Calculated properties

With PBEsol, we obtain for CoPtAl6 (space group Cm) an atomic volume of 15 A^3/atom.
Calculations on Pd2Ga2Cd (space group P-3m1) with PBEsol yield an atomic volume of 17 A^3/atom.
With PET-OMAD-S (machine-learned potential), we obtain for beta-Mn-type Mo3Al2C an atomic volume of 13 A^3/atom.
With PET-OMAD-S (machine-learned potential), we obtain for Zr3Ti3Sn2 (space group Pm) an atomic volume of 20 A^3/atom.
With PBEsol, we obtain for β-manganese monoboride an atomic volume of 8 A^3/atom. In the lab, it shows a volume of 8.59 Å³/atom (300 K, diffraction).
Calculations on Pd2P (space group Fm-3m) with PBEsol yield an atomic volume of 15 A^3/atom.
With PET-MAD-S 1.6 (machine-learned potential), we obtain for FrRbK2Br3Cl (space group Pm) an atomic volume of 40 A^3/atom.
Calculations on Ba4RhAs (space group P-1) with PET-OMat-S (machine-learned potential) yield an atomic volume of 49 A^3/atom.
With r2SCAN, we obtain for BaAlAsPO8 (space group P3m1) an atomic volume of 14 A^3/atom.
Calculations on PdNiAgIn2 (space group P3m1) with r2SCAN yield an atomic volume of 18 A^3/atom.
With HSE06, we obtain for Hf3PdNiCuAl3 (space group P-6) an atomic volume of 16 A^3/atom.
Calculations on SrTaF7 (space group P21/m) with r2SCAN+rVV10+SOC yield an atomic volume of 13 A^3/atom.
Calculations on B2 NiMn (space group Pm-3m) with PET-OMat-S (machine-learned potential) yield an atomic volume of 12 A^3/atom. In the lab, it shows a volume of 13.23 Å³/atom (diffraction).
With HSE06, we obtain for Mg2Cd4Te3Se3 (space group P1) an atomic volume of 31 A^3/atom.
Calculations on NbMo3WAl (space group Cm) with HSE12s yield an atomic volume of 16 A^3/atom.
Calculations on Mg4Cd4S4TeSe3 (space group I4/mmm) with r2SCAN yield an atomic volume of 21 A^3/atom.
Calculations on GaAlAsSb (space group Pmc21) with PET-OMAD-S (machine-learned potential) yield an atomic volume of 26 A^3/atom.
Calculations on Ru4Ir3RhCo6 (space group Pm) with PET-OMat-S (machine-learned potential) yield an atomic volume of 13 A^3/atom.
With PBEsol, we obtain for HfV2P (space group Cmcm) an atomic volume of 15 A^3/atom.
With HSE06, we obtain for Be3HgS4 (space group P-43m) an atomic volume of 17 A^3/atom.
With PET-MAD-S 1.6 (machine-learned potential), we obtain for Ir2Rh (space group I41/amd) an atomic volume of 14 A^3/atom.
With PBEsol, we obtain for ZnNbF6 (space group Immm) an atomic volume of 16 A^3/atom.
Calculations on Cu2CdSiTe4 (space group Fmm2) with PET-OMat-S (machine-learned potential) yield an atomic volume of 29 A^3/atom.
With PBEsol, we obtain for SnZnHg2S4 (space group P-42m) an atomic volume of 25 A^3/atom.
Calculations on Nb6TeS (space group Pm-3) with AM05 yield an atomic volume of 17 A^3/atom.
Calculations on RuNiCuAl2 (space group I4mm) with SevenNet-0 (machine-learned potential) yield an atomic volume of 13 A^3/atom.
Calculations on Au5Ag (space group Cmmm) with EAM (force field) yield an atomic volume of 17 A^3/atom.
With r2SCAN, we obtain for Mn2VB4 (space group P1) an atomic volume of 8 A^3/atom.
Calculations on Zr2N2ClI (space group Pmm2) with MACE-MPA-0+D3(BJ) (machine-learned potential) yield an atomic volume of 22 A^3/atom.
Calculations on Zn4SSe2Te (space group R3m) with Stillinger-Weber (force field) yield an atomic volume of 24 A^3/atom.
With HISS, we obtain for Sn2CdTe3 (space group Fmmm) an atomic volume of 31 A^3/atom.
Calculations on La4Bi2AsTe (space group P2/m) with r2SCAN yield an atomic volume of 34 A^3/atom.